DFT results

Formula & Space group & System & Method & Remark & Result & experiment \\
\hline
gallium orthotantalate & C2/m & (0 0 1) facet, d$_{slab}$ = 19.1 Å & DFT-PBEsol & - & VBM depth below vacuum 7.0 eV & - \\
HfNb$_2$VC$_4$ & I4/mmm & (1 0 0) facet, d$_{slab}$ = 11.1 Å & optPBE-vdW & doubtful: it includes the strain energy of another functional's geometry & surface energy γ 1.6 J/m2 & - \\
TiTaCu & P4/nmm & - & EAM (force field) & - & compression modulus 106 GPa & - \\
Sr$_2$Pd$_3$GaGe$_4$ & C222 & point defect $\mathrm{K_{Sr}}$, 1/6 substitution & DFT-HSE06 & - & DOS near E$_F$ (about ±0.4 eV) 0.357 states/eV per atom & - \\
Mg$_3$Sc$_4$Al & P4/mmm & (1 1 0) facet, d$_{slab}$ = 7.4 Å & DFT-PBEsol & - & work function φ 3.9 eV & - \\
Ba2Ir2SO3 & Pm & - & DFT-HSE06 & doubtful: it includes the strain energy of another functional's geometry & excess enthalpy over a mechanical mixture of Cmcm BaIrO$_2$ and Cmcm BaIrS$_2$ 80.36 meV/atom & - \\
In$_2$AlGaO$_6$ & Cm & - & MACE-MPA-0+D3(BJ) (machine-learned potential) & - & formation enthalpy -2.1 eV/atom & - \\
iridium monoboride & P$\bar{6}$m2 & (11$\bar{2}$0) facet, d$_{slab}$ = 13.6 Å & DFT-HSE06 & doubtful: it includes the strain energy of another functional's geometry & surface energy γ 2.4 J/m2 & - \\
Ti2NbIn & Fm-3m & (110) surface, 11.6 Å film & MS-PBEl & doubtful: it includes the strain energy of another functional's geometry & surface energy γ 1.9 J/m2 & - \\
Hf$_2$PSe$_2$ & R$\bar{3}$m & - & DFT-r2SCAN & - & DOS near E$_F$ (about ±0.2 eV) 0.277 states/eV per atom & - \\
Co7Pt6 & R-3m & (10-11) surface, 12.1 Å film & DFT-PBEsol & - & work function φ 5.1 eV & - \\
Hg2ZnSTe2 & P3m1 & (11-20) surface, 6.5 Å film & DFT-r2SCAN & - & electron affinity 4.2 eV & - \\
BaSrRhGe & R3m & (11$\bar{2}$0) facet, d$_{slab}$ = 6.5 Å & DFT-r2SCAN & - & avg. NN distance r$_{NN}$ 2.767 Å; slab thickness between the outermost nuclei 5.044 Å; min. internuclear distance 2.362 Å & - \\
dithallium carbonate & C2/m & - & DFT-HSE06 & - & calculated minimum direct energy gap 4.456 eV & - \\
nickel tungsten oxide & P2/c & - & M06-2X & not the ground state & calculated largest spacing between adjacent energy levels near the Fermi level 7.263 eV; calculated E$_{gap}$ (HOMO-LUMO) 7.263 eV; largest on-site spin moment 1.792 μ_B & optical gap = 3.0 eV (from a Tauc plot that assumes an indirect gap, at room temperature, by optical absorption, on a platelet of compacted powder), ordered moment = 2.25 μB (for Ni, by neutron diffraction, on a single crystal) \\
Ti$_2$Pt$_3$S$_5$Se$_5$ & P1 & point defect $\mathrm{Ta_{Ti}}$ (next to 3 S and 3 Se), 1/4 substitution & r²SCAN+D3(BJ) & - & lattice parameter a 3.561 Å; cell length b 8.376 Å; lattice parameter c 10.96 Å; average of the 6 shortest interatomic distances from the doping site 2.515 Å; relative change in volume per atom 0.104 % & - \\